Crystal & Space group & Method & Cell volume per atom [A^3/atom] & experiment \\
\hline
α-ZrNI & Pmmn & r2SCAN+D3 & 24.3 & - \\
NaLiP$_2$O$_6$ & P1 & HSE06 hybrid DFT & 14.4 & - \\
CaNiRh & P4122 & r2SCAN meta-GGA & 16.2 & - \\
UAsS & I4/mmm & r2SCAN meta-GGA & 21.4 & UAsS (P4/nmm): volume = 20.18 Å³/atom (diffraction) \\
YMn2O5(OH) & P21 & r2SCAN+rVV10 & 10.1 & - \\
Tl$_2$MnO$_3$ & Imma & r2SCAN+U & 17.9 & - \\
SrGaGe & P63/mmc & r2SCAN meta-GGA & 24.9 & - \\
Be$_4$MoN$_4$ & P6$_3$/mmc & r2SCAN meta-GGA & 7.8 & - \\
Rb$_4$Hf$_5$O$_{12}$ & P$\bar{3}$m1 & HSEsol & 14.3 & - \\
KBa$_4$Sb$_3$O & I4/mcm & r2SCAN meta-GGA & 36.8 & - \\
ThTiF$_8$ & P4/nbm & r2SCAN+rVV10 & 14.3 & - \\
ScMgIn & P6$_3$/mmc & DFT (PBEsol) & 21.5 & - \\
RbLuS$_2$ & P6$_3$/mmc & r2SCAN+rVV10 & 25.6 & RbLuS2 (R-3m): volume = 26.25 Å³/atom (293 K, diffraction) \\
FeBeB & Pnma & r2SCAN meta-GGA & 7.5 & - \\
Li$_2$CoCl$_4$ & Cmmm & r2SCAN meta-GGA & 19.0 & - \\
NaAg2BaTe4 & I4mm & r2SCAN+rVV10 & 29.0 & - \\